Calculated properties

Q: What does r²SCAN+D3(BJ) give for AlSBr (space group C2/m) (remark: without LO-TO splitting)?
A: The highest phonon wavenumber at q = 0 (without LO–TO splitting) is 508 cm^-1.

Task: estimate the DFT (r2SCAN) result for monoclinic BaCF (space group C2/m) ((001) plane strained biaxially by +2.4%) (remark: without LO-TO splitting).
Answer: highest phonon wavenumber at q = 0 (without LO–TO splitting) 1903 cm^-1

Task: estimate the DFT (r2SCAN) result for MgAg2SiSe4 (space group I-42m) (+1.5% uniaxial strain along [001]) (remark: without LO-TO splitting).
Answer: highest phonon wavenumber at q = 0 (without LO–TO splitting) 413 cm^-1

Q: What does DFT (LDA) give for BaRh2P2 (space group I4/mmm) (remark: without LO-TO splitting)?
A: The highest phonon wavenumber at q = 0 (without LO–TO splitting) is 392 cm^-1.

Q: What does DFT-PBEsol give for TiCu2Ni2 (space group I4/mmm) (remark: without LO-TO splitting)?
A: The highest phonon wavenumber at q = 0 (without LO–TO splitting) is 269 cm^-1.

Q: What does DFT-PBEsol give for c-titanium disulfide (strained +2.25% in shear between [110] and [001]) (remark: without LO-TO splitting)?
A: The highest phonon wavenumber at q = 0 (without LO–TO splitting) is 380 cm^-1.

Task: estimate the PET-OMat-S (machine-learned potential) result for BaSrAgBi (space group F-43m) (at 4 GPa) (remark: without LO-TO splitting).
Answer: highest phonon wavenumber at q = 0 (without LO–TO splitting) 107 cm^-1

Task: estimate the DFT (r2SCAN) result for Ruddlesden-Popper K₃Zn₂F₇ (remark: without LO-TO splitting).
Answer: highest phonon wavenumber at q = 0 (without LO–TO splitting) 437 cm^-1

Task: estimate the hybrid DFT (HSE06) result for rutile germanium dioxide (space group P4₂/mnm) (strained +1.8% in shear between [001] and [100]) (remark: without LO-TO splitting).
Answer: highest phonon wavenumber at q = 0 (without LO–TO splitting) 867 cm^-1
As measured, unstrained GeO2 (rutile-type, P42/mnm) has a highest zone-centre phonon of 873 cm⁻¹ (300 K, micro-Raman spectroscopy).

Q: What does DFT (r2SCAN) give for rhombohedral ordered Cd₀.₂₅Hg₀.₇₅Te (space group R3m) (remark: without LO-TO splitting)?
A: The highest phonon wavenumber at q = 0 (without LO–TO splitting) is 146 cm^-1.

Q: What does DFT (r2SCAN) give for tetragonal TaNO (space group I4₁md) ((001) plane strained biaxially by +0.75%) (remark: without LO-TO splitting)?
A: The highest phonon wavenumber at q = 0 (without LO–TO splitting) is 794 cm^-1.
In the lab, unstrained TaNO (P21/c) shows a highest zone-centre phonon of 835 cm⁻¹ (powder, Raman at ambient conditions).

Q: What does DFT-PBEsol give for tetragonal VGaCo₂ (space group P4/mmm) (remark: without LO-TO splitting)?
A: The highest phonon wavenumber at q = 0 (without LO–TO splitting) is 286 cm^-1.

Task: estimate the HSE06+D3(BJ) result for trigonal ZrPtS₂Se₂ (space group P-3m1) (remark: without LO-TO splitting).
Answer: highest phonon wavenumber at q = 0 (without LO–TO splitting) 350 cm^-1

Q: What does HSE12s give for B4N2AsP (space group Pm) (at 4.5 GPa) (remark: without LO-TO splitting)?
A: The highest phonon wavenumber at q = 0 (without LO–TO splitting) is 1085 cm^-1.

Task: estimate the SevenNet-l3i5 (machine-learned potential) result for Pd3Si2 (space group R-3m) (remark: without LO-TO splitting).
Answer: highest phonon wavenumber at q = 0 (without LO–TO splitting) 379 cm^-1

Task: estimate the DFT-PBEsol result for BaRh2Sn (space group R-3m) (+1.5% uniaxial strain along [0001]) (remark: without LO-TO splitting).
Answer: highest phonon wavenumber at q = 0 (without LO–TO splitting) 219 cm^-1

Q: What does SOGGA give for cubic ReO3 (space group Pm-3m) (at 6 GPa) (remark: without LO-TO splitting)?
A: The highest phonon wavenumber at q = 0 (without LO–TO splitting) is 772 cm^-1.

Q: What does r²SCAN+D4 give for rhombohedral AgLaTe₂ (space group R-3m) (remark: without LO-TO splitting)?
A: The highest phonon wavenumber at q = 0 (without LO–TO splitting) is 127 cm^-1.

Task: estimate the DFT-PBEsol result for half-Heusler ScPtSb (space group F-43m) (-1% biaxial strain in the (110) plane) (remark: without LO-TO splitting).
Answer: highest phonon wavenumber at q = 0 (without LO–TO splitting) 238 cm^-1

Task: estimate the DFT (r2SCAN) result for monoclinic InGa₃N₃As (space group Cm) (remark: without LO-TO splitting).
Answer: highest phonon wavenumber at q = 0 (without LO–TO splitting) 561 cm^-1

Q: What does DFT-PBEsol give for orthorhombic AuInS₂ (space group Pmn2₁) (remark: without LO-TO splitting)?
A: The highest phonon wavenumber at q = 0 (without LO–TO splitting) is 333 cm^-1.

Task: estimate the DFT-PBEsol result for tetragonal TiW₂Pt₂Al₃ (space group P4mm) (remark: without LO-TO splitting).
Answer: highest phonon wavenumber at q = 0 (without LO–TO splitting) 368 cm^-1

Q: What does DFT-PBEsol give for cubic TiRu₃ (space group Pm-3m) (remark: without LO-TO splitting)?
A: The highest phonon wavenumber at q = 0 (without LO–TO splitting) is 243 cm^-1.

Task: estimate the DFT (r2SCAN) result for LaMnFeSi2 (space group I-4m2) (remark: without LO-TO splitting).
Answer: highest phonon wavenumber at q = 0 (without LO–TO splitting) 326 cm^-1